DFT (PBEsol) predicts that the trigonal CuInO2(11-20) surface [P3m1] (8.6 Å thin film) has a work function of 4.7 eV.

DFT (PBE) predicts that Sr2PbO4-type Cd2SnO4 has a volume of 13 Å³ per atom. In experiments on it, the volume is 12.51 Å³/atom (diffraction).

r2SCAN meta-GGA predicts that tetragonal In2AlAs3 [I-4m2] has a lattice constant a of 4.213 Å and a lattice constant c of 17.89 Å.

DFT (PBEsol) gives tetragonal Cs2PtCl5F [I4mm] a transverse speed of sound in a polycrystal of 1.239 km/s and an elastic Debye temperature of 134.2 K.

WC gives TmZn [Pm-3m] a net magnetic moment of 0.6 μB per atom.

HSE06@PBE predicts that a two-dimensional (2D) nanosheet of MoS2 has an ionization potential of 6.1 eV.

PET-OMAD-S (machine-learned potential) predicts that orthorhombic MgCd4SSe4 [Imm2] has a bulk modulus of 51 GPa.

r2SCAN meta-GGA gives the monoclinic ordered Si0.5Ge0.5(001) surface [C2/m] (H-passivated thin film, t = 20.1 Å) an electron affinity of 3.8 eV.

DFT (PBE) gives the (11-20) surface of In2Bi [P-6m2] (5.4 Å film) a density of states within about 0.2 eV of the Fermi level of 0.448 states/eV per atom.

DFT-LDA gives the rhombohedral ordered Mg0.5Zn0.5O(11-20) surface [R-3m] (4.6 Å thin film) (remark: doubtful: it includes the strain energy of another functional's geometry) a surface energy of 2.2 J/m².

DFT (PBE) gives Cs4SnTe3S [R3m] (remark: doubtful: it includes the strain energy of another functional's geometry) a formation energy of -0.8 eV per atom.

HSE06@PBE gives the (11-20) surface of GaAl2N3 [P-3m1] (8.7 Å film) an ionization potential of 5.5 eV.